First-principles data

## HgSiNP (P3m1), +1.5% uniaxial strain along [11-20], other dimensions held
DFT-PBE results
average nearest-neighbor distance ⟨dNN⟩: 2.007 Å
distance from nitrogen to the closest atom in its first coordination shell: 1.679 Å
largest N–ligand distance in the first coordination shell: 1.679 Å

## orthorhombic barium chloride (Pnma, #62)
AM05 results
average volume per atom: 29.3 Å³ per atom
experimental value: volume = 29.24 Å³/atom (diffraction)

## Bi2Sb (C2/m, #12), -1% uniaxial strain along [001]
DFT-PBEsol results
remark: doubtful
density of states N(E) averaged over approximately EF ± 0.2 eV: 0.105 states/eV per atom

## VSnSe4 (P3m1)
DFT (LDA) results
magnetization M: 0.18 μ_B/atom

## CdSn3O4 (P4mm, #99)
MACE-MPA-0+D3(BJ) (machine-learned potential) results
remark: without LO-TO splitting
top zone-centre optical mode: 483 cm-1

## ordered In0.5Ga0.5AlO3 (Cm, #8)
DFT-PBE results
calculated band-gap energy: 2.13 eV

## GeGa2Te4 (R3m, #160), +1.6% biaxial strain in the (0001) plane
LAK results
density of states N(E) averaged over approximately EF ± 0.2 eV: 0.218 states/eV per atom

## Nb3WO8 (C2/m, #12), +1.5% uniaxial strain along [010]
DFT-PBEsol results
a: 9.847 Å
b-axis lattice constant: 5.725 Å
cell length c: 4.918 Å
density ρ: 7.074 g/cc
average nearest-neighbor distance ⟨dNN⟩: 2.000 Å
distance from oxygen to the closest atom in its first coordination shell: 1.968 Å

## GeZnSi2O6 (R3, #146)
mBJ results
electron band mass: 1.25 m_e

## Ba2Ti2Fe2As4O (I4/mmm, #139)
DFT-PBEsol results
a: 3.987 Å
cell length c: 26.47 Å
density ρ: 6.296 g/cc
average nearest-neighbor distance ⟨dNN⟩: 2.474 Å
distance from iron to the closest atom in its first coordination shell: 2.300 Å
largest Fe–ligand distance in the first coordination shell: 2.300 Å
experimental value: a = 4.028, c = 27.344 Å (298 K, diffraction)

## La2TiVO6 (Fm-3m)
PBEsol+U results
density of states N(E) averaged over approximately EF ± 0.2 eV: 0.131 states/eV per atom
degree of spin polarisation around EF: 70.19 %
maximum site-projected spin moment: 2.271 μ_B

## CaNiSi2O6 (C2/c), +2% uniaxial strain along [001]
DFT-PBE results
average volume per atom: 11.4 Å³ per atom
experimental value: unstrained CaNiSi2O6 (C2/c): volume = 10.88 Å³/atom (diffraction)

## aluminum diboride (P6/mmm, #191)
DFT-r2SCAN results
lowest zone-center optical phonon frequency (negative if imaginary): 303.9 cm-1

## Ba2ZrNbO6 (P4/mmm, #123)
AM05 results
average volume per atom: 14.2 Å³ per atom

## La2ScFeO6 (R-3, #148), at 10 GPa
DFT-r2SCAN results
remark: doubtful: the run may have ended in a false, metastable or unconverged electronic or spin state
dilatation ΔV/V: -9.455 %

## L21 MnNi2Si
DFT-r2SCAN results
average volume per atom: 11.4 Å³ per atom